Calculated properties

the lanthanum yttrium chromium oxide LaYCr2O6 (P4/mmm) was studied in LDA (remark: not the ground state; doubtful: it includes the strain energy of another functional's geometry), where its formation energy per atom equals -2.92 eV atom⁻¹.
Within PBE, Hf2NbC2N (I4mm) is found to have a calculated bandgap energy of 0.00 eV.
the rubidium gallium oxide RbGaO2 (Fd-3m) (+1% isotropic strain within the (001) plane) was studied in PET-OMat-S (machine-learned potential), where its total energy per atom referenced to zero strain equals 0.570 meV/atom and its average in-plane stress (σxx + σyy)/2 (tensile > 0) equals 0.489 GPa.
Within SevenNet-0 (machine-learned potential), Sc2LuAlO6 (R3) is found to have a K0 of 180 GPa.
Within PBE, In2Al2AsSb3 (R3m) is found to have an atomic volume of 31.7 Å³/atom.
the sodium lanthanum tin oxide NaLaSn2O6 (Fm-3m) (at 2.5 GPa) was studied in r2SCAN, where its unit cell dimension a equals 8.027 angstrom, its mass density equals 6.361 g/cm³, its mean nearest-neighbour distance equals 2.173 angstrom, its min. Na–1NN distance equals 2.838 angstrom, its distance from sodium to the furthest atom in its first coordination sphere equals 2.838 angstrom and its ΔV/V equals -1.359 %.
Within PBE, zinc germanium dinitride (ZnGeN2) (R3m) is found to have a mass density of 5.753 g/cm³, a mean nearest-neighbour distance of 1.892 angstrom, a unit cell dimension a of 3.224 angstrom, a c lattice constant of 15.97 angstrom and a ⟨d⟩ from the Zn site to its 4 NNs of 2.018 angstrom.
Within MACE-MPA-0 (machine-learned potential), GeSi3 (P3m1) (uniaxial strain ε = +1.6% along [0001]) is found to have an atomic volume of 21.4 Å³/atom.
Within PBE, the rubidium mercury chromium germanide Rb3HgCr2Ge2 (Pmmn) is found to have an atomic volume of 37.4 Å³/atom.
Within PBE, ZnSiO3 (Cm) is found to have an electron effective mass m* of 0.32 m₀.
the zirconium titanium selenide ZrTi3Se8 (P-4m2) (-1% isotropic strain within the (100) plane) was studied in MACE-MPA-0 (machine-learned potential), where its atomic volume equals 24.4 Å³/atom.
Within PBEsol, the scandium indium nitride Sc3In2N5 (R-3m) (at 4 GPa) is found to have a unit cell dimension a of 3.214 angstrom, a c lattice constant of 38.64 angstrom, a mass density of 6.263 g/cm³, a mean nearest-neighbour distance of 2.241 angstrom, a min. Sc–1NN distance of 2.221 angstrom and a distance from scandium to the furthest atom in its first coordination sphere of 2.252 angstrom.
Within PBE+D3(BJ), PbTiCSn (Pmm2) is found to have a distance from tin to the furthest atom in its first coordination sphere of 2.152 angstrom.
Within r2SCAN, the hafnium titanium molybdenum silicide HfTi2MoSi4 (Pmmm) is found to have a calculated bandgap energy of 0.00 eV.
Within MACE-MPA-0 (machine-learned potential), intermetallic Ba2ZnBi2 (Ibam) (-3% isotropic strain within the (010) plane) is found to have a total energy per atom referenced to zero strain of 15.01 meV/atom and an average in-plane stress (σxx + σyy)/2 (tensile > 0) of -2.207 GPa.
Within PET-MAD-S 1.6+D3(BJ) (machine-learned potential), the cadmium mercury chloride CdHgCl4 (P-4m2) (remark: without LO-TO splitting) is found to have a highest Γ-point phonon frequency of 271 cm-1.
LaBiAl2O6 (I-42m) was studied in HSE06@PBE, where its calculated lowest direct band-gap energy E_dir equals 4.071 eV.
the titanium chromium carbide Ti4CrC5 (R-3m) (-1.5% biaxial (0001) strain at constant perpendicular cell length) was studied in PBE, where its magnetic moment per atom equals 0.02 Bohr magnetons per atom.
Within PBE, SnGe7Si2 (R3m) (+2% isotropic strain within the (0001) plane) is found to have an atomic volume of 25.0 Å³/atom.
zirconium silicon telluride (ZrSiTe) (P4/nmm) was studied in LDA, where its K0 equals 64 GPa. Experimentally, it has a bulk modulus of 40.9 GPa (single crystal, high-pressure single-crystal X-ray diffraction).
Within MACE-MPA-0 (machine-learned potential), intermetallic TiWNbCo9 (P4mm) is found to have a K0 of 222 GPa.
Ta3Nb3Sn2 (Pmm2) (+2% uniaxial strain along [100], other dimensions held) was studied in PET-OMat-S (machine-learned potential), where its total energy per atom referenced to zero strain equals 5.613 meV/atom and its σ (uniaxial, tension positive) equals 4.520 GPa.
An isolated sheet of silver bismuth chloride AgBiCl4 was studied in HSEsol, where its E_vac − E_CBM equals 4.39 eV.
Within PBEsol, Sn2Pb4C3Ge3 (P3m1) is found to have a DOS within ~0.4 eV of EF of 0.321 states/eV per atom.